First-principles data

TaTi2Al4 (I4/mmm); DFT (PBEsol); bulk modulus K: 130 GPa
LaAg<sub>2</sub>SnGe (#107); PET-OMat-S (machine-learned potential); bulk modulus K: 71 GPa
K<sub>2</sub>YInO<sub>4</sub> (#10); DFT (PBEsol); bulk modulus K: 90 GPa
RhNiAl<sub>2</sub> (#225); SevenNet-l3i5 (machine-learned potential); bulk modulus K: 169 GPa
TiNi2 (Fd-3m); hybrid DFT (HSE06); bulk modulus K: 202 GPa
CoNi<sub>3</sub>Al<sub>8</sub> (#221); EAM (force field); bulk modulus K: 106 GPa
LaAlF<sub>6</sub> (#148); SevenNet-l3i5 (machine-learned potential); bulk modulus K: 11 GPa
ordered Hg<sub>0.5</sub>Zn<sub>0.5</sub>S<sub>0.5</sub>Se<sub>0.5</sub> (#160); PET-MAD-S 1.6 (machine-learned potential); bulk modulus K: 57 GPa
PbCdSn<sub>2</sub>Se<sub>4</sub> (#10); BEEF-vdW; bulk modulus K: 46 GPa
ordered CdS<sub>0.25</sub>Se<sub>0.5</sub>Te<sub>0.25</sub> (#115); PET-OMAD-S (machine-learned potential); bulk modulus K: 50 GPa
W<sub>4</sub>Ti<sub>3</sub> (#160); MACE-MPA-0 (machine-learned potential); bulk modulus K: 195 GPa
CaCdO2 (R-3m); DFT (r2SCAN); bulk modulus K: 131 GPa
HfZrPd2 (Pmmm); HISS; bulk modulus K: 149 GPa
Co<sub>2</sub>AuIn (#123); DFT (PBEsol); bulk modulus K: 171 GPa
Ge3Bi2SeTe5 (R3m); rVV10; bulk modulus K: 32 GPa
RbLiTeCl<sub>6</sub> (#149); DFT (PBEsol); bulk modulus K: 13 GPa
Mg2SnZnO4 (Pmm2); rVV10; bulk modulus K: 81 GPa
KLu<sub>2</sub>FeO<sub>6</sub> (#148); DFT (r2SCAN); bulk modulus K: 86 GPa
Ti2CoRuPt2Al2 (C222); PET-OMat-S (machine-learned potential) (remark: doubtful: it relaxed to a cell whose proportions differ from the given one's by over 8%); bulk modulus K: 188 GPa
ordered InSe<sub>0.25</sub>S<sub>0.75</sub> (#6); SevenNet-0+D3(BJ) (machine-learned potential); bulk modulus K: 37 GPa
chalcopyrite magnesium germanium phosphide; DFT (r2SCAN); bulk modulus K: 72 GPa
MgO (Fm-3m); DFT (PBEsol); bulk modulus K: 161 GPa; vs measured: bulk modulus = 159.6 GPa (B1 halite (rocksalt), single crystal, single-crystal synchrotron XRD in diamond-anvil cell)
B<sub>2</sub>PSb (#160); DFT (r2SCAN); bulk modulus K: 128 GPa
Y<sub>2</sub>Zn<sub>6</sub>In (#164); DFT (PBEsol); bulk modulus K: 82 GPa
ordered In<sub>0.4</sub>Al<sub>0.6</sub>As<sub>0.8</sub>Sb<sub>0.2</sub> (#160); DFT (PBEsol); bulk modulus K: 61 GPa
Cd2SnGeAs4 (I-42m); DFT (PBEsol); bulk modulus K: 57 GPa
RbInBr<sub>3</sub> (#44); PET-OMat-S+D3(BJ) (machine-learned potential); bulk modulus K: 8 GPa
Sr2AgMg (Amm2); MACE-MPA-0 (machine-learned potential); bulk modulus K: 19 GPa
Lu<sub>3</sub>ScC<sub>2</sub>F<sub>4</sub> (#8); HSE06+D3(BJ); bulk modulus K: 65 GPa
Rb<sub>2</sub>ZnSiTe<sub>4</sub> (#121); PBE0; bulk modulus K: 18 GPa
MgScZnNi (#216); hybrid DFT (HSE06); bulk modulus K: 84 GPa
TaWN (#157); DFT (PBEsol); bulk modulus K: 326 GPa